Simulation summary

ordered Hf0.5Zr0.5S2, 2D sheet | DFT (LDA) | calculated lowest direct bandgap 0.992 eV
monoclinic AlB2N3 (space group Cm), -1% [001] uniaxial strain | DFT-PBE | frequency of the lowest Γ-point optical mode (negative values denote imaginary frequencies) 159.4 cm-1 | direction-averaged optical dielectric constant 4.825
orthorhombic strontium titanium oxide SrTiO3 (space group Imma), -1.6% equibiaxial strain in (001) | DFT (LDA) | atomic volume 11.3 Å³/atom [lab value: unstrained SrTiO3 (Pm-3m): volume 11.91 Å³/atom (diffraction)]
monoclinic scandium aluminum oxide ScAl3O6 (space group Cm), -0.5% equibiaxial strain in (100) | DFT-PBE | maximum distance from Al to its first-shell neighbors 2.139 Å | lattice strain perpendicular to the (100) planes 0.399 %
tetragonal ordered CsBr0.5I0.5 (space group P4/mmm) | DFT-PBE | G_Hill 5.66 GPa | modulus of elasticity (Hill average) 14.48 GPa | C11 23.90 GPa | C12 4.31 GPa | C13 4.55 GPa
monoclinic Pb2Sb2Te5 (space group Cm) | DFT-PBEsol | atomic volume 33.6 Å³/atom
Au | vdW-DF2 | K0 95 GPa [lab value: bulk modulus 173.2 GPa (fcc, 293 K)]
monoclinic GaAlNAs (space group Cm), Cm-type order, 58% pairs of dissimilar atoms | DFT-PBE | calculated VBM–CBM gap 0.00 eV
tetragonal sodium yttrium zirconium oxide NaYZr2O6 (space group P4/mmm), at 4 gigapascals | PET-OMAD-S (machine-learned potential) | atomic volume 13.1 Å³/atom
NiAs-type MgSe | DFT (r2SCAN) | enthalpy of formation -1.45 eV atom⁻¹ [lab value: MgSe (phase not stated): formation enthalpy -65.2 kcal/mol (298 K)]
tetragonal ordered PbHf0.5Ti0.5O3 (space group P4/mmm) | LDA+U | calculated VBM–CBM gap 1.96 eV
monoclinic titanium sulfide Ti5S8 (space group C2/m), +2.4% equibiaxial strain in (001) | DFT (r2SCAN) | atomic volume 18.8 Å³/atom
In2PbGeI2, 2D sheet | DFT-PBEsol | average DOS within approximately ±0.2 eV of the Fermi level 0.510 states/eV per atom
trigonal zirconium tungsten tantalum carbide ZrWTaC3 (space group P3m1) | DFT-PBEsol | lattice parameter a 3.165 Å | cell length c 7.748 Å | crystal density 12.15 g cm⁻³ | mean nearest-neighbour (NN) spacing 2.216 Å
hexagonal ordered W0.5Mo0.5Te2 (space group P-6m2) | DFT-PBE | calculated VBM–CBM gap 0.74 eV
trigonal ordered ZnSe0.5Te0.5 (space group P3m1) | Stillinger-Weber (force field) | G_Hill 32.73 GPa | modulus of elasticity (Hill average) 86.16 GPa | C11 132.3 GPa | C12 63.27 GPa | C13 49.13 GPa | C33 118.7 GPa